First-principles data

[r2SCAN] Co4B3 (C2/c): density of states within about 0.4 eV of the Fermi level = 0.750 states/eV per atom, spin polarisation near the Fermi level = -52.89 %, largest spin moment on one atom = 1.074 μB
[PW91] Hf2GeNbO8 (Amm2), at the lattice parameters of Hf2ZrNbO8: density of states within about 0.4 eV of the Fermi level = 0.108 states/eV per atom
[Stillinger-Weber (force field)] zinc-blende mercury selenide, -0.75% equibiaxial strain in (001): volume = 28.0 Å³/atom; vs expt.: unstrained HgSe (F-43m): volume = 27.98 Å³/atom (diffraction)
[PBEsol] Li2Nb4O11 (C2/m): formation energy = -2.58 eV/atom
[vdW-DF-C09] GeSnSi4N8 (P1), +2.4% [100] uniaxial strain: theoretical smallest direct gap = 2.963 eV
[HSE06@PBE] LiNbO3 (lithium niobate) (C2/m): theoretical band gap = 5.60 eV; vs expt.: LiNbO3 (trigonal, R3c): band gap = 4.0 eV
[PBE] Pt2TlS3 (P-3m1): theoretical smallest direct gap = 1.022 eV
[PBE] AgInPCl (P3m1): mean electron effective mass = 0.11 m_e
[r2SCAN] VN (vanadium nitride) (P6_3/mmc): volume = 8.6 Å³/atom; vs expt.: VN (Fm-3m): volume = 8.82 Å³/atom (293 K, diffraction)
[PBEsol] YAl3N4 (Pm-3m): hole mass (harmonic mean over directions) = 0.410 m_e
[PBE] ScInS2Se (P2/m) (remark: doubtful: it includes the strain energy of another functional's geometry): formation energy = -0.97 eV/atom
[HSE06@PBE] orthorhombic silicon diselenide, +1% equibiaxial strain in (100): theoretical smallest direct gap = 2.926 eV
[LDA] Ti3Mn3InP (Amm2), at the lattice parameters of Ti3Mn3InAs (remark: doubtful): net magnetic moment = 0.58 μB/atom
[MACE-MPA-0 (machine-learned potential)] SnSi5C6 (R3): elastic constant C44 = 107.4 GPa, Poisson's ratio (Hill average) = 0.217, Vickers hardness (empirical estimate) = 20.16 GPa, longitudinal speed of sound in a polycrystal = 9.593 km/s, transverse speed of sound in a polycrystal = 5.770 km/s, elastic Debye temperature = 843.5 K
[PBE] CrPTe4, sheet: mean distance to the nearest neighbour = 2.543 Å, height between the outermost atoms = 4.109 Å, lattice constant a = 8.052 Å, lattice constant b = 12.82 Å, mean distance from the Te site to its first shell of neighbours = 2.522 Å
[r2SCAN] Ta2V3Si (P6_3/mmc): lattice constant a = 4.922 Å, lattice constant c = 8.351 Å, density = 10.29 g/cm³, mean distance to the nearest neighbour = 2.587 Å, shortest distance from Ta to its first shell of neighbours = 2.888 Å, longest distance from Ta to its first shell of neighbours = 3.147 Å
[LDA] BaTaO3 (Pm-3m): density of states within about 0.2 eV of the Fermi level = 0.221 states/eV per atom
[PBE] MnGa2Se4 (manganese gallium selenide) (I-42m): lattice constant a = 5.532 Å, lattice constant c = 11.67 Å, density = 4.745 g/cm³, mean distance to the nearest neighbour = 2.477 Å, shortest distance from Ga to its first shell of neighbours = 2.470 Å, longest distance from Ga to its first shell of neighbours = 2.470 Å
[PBEsol] CSi3 (R3m): density of states within about 0.2 eV of the Fermi level = 0.222 states/eV per atom, mean Fermi velocity = 7.904 10⁵ m/s
[PBEsol] HfZr2N3 (Immm): bulk modulus = 274 GPa
[PBE] ScGaAl2O6 (Cm): mean electron effective mass = 0.40 m_e
[r2SCAN] LaLuY2O6 (Pm): lattice constant a = 5.870 Å, lattice constant b = 3.672 Å, lattice constant c = 6.528 Å, density = 6.936 g/cm³, mean distance to the nearest neighbour = 2.262 Å, β of the conventional cell = 90.97 °
[PET-MAD-S 1.6 (machine-learned potential)] Co2HfSi2 (I4/mmm): volume = 13.1 Å³/atom
[LDA] Ta2TiC3 (I4/mmm): density of states within about 0.2 eV of the Fermi level = 0.317 states/eV per atom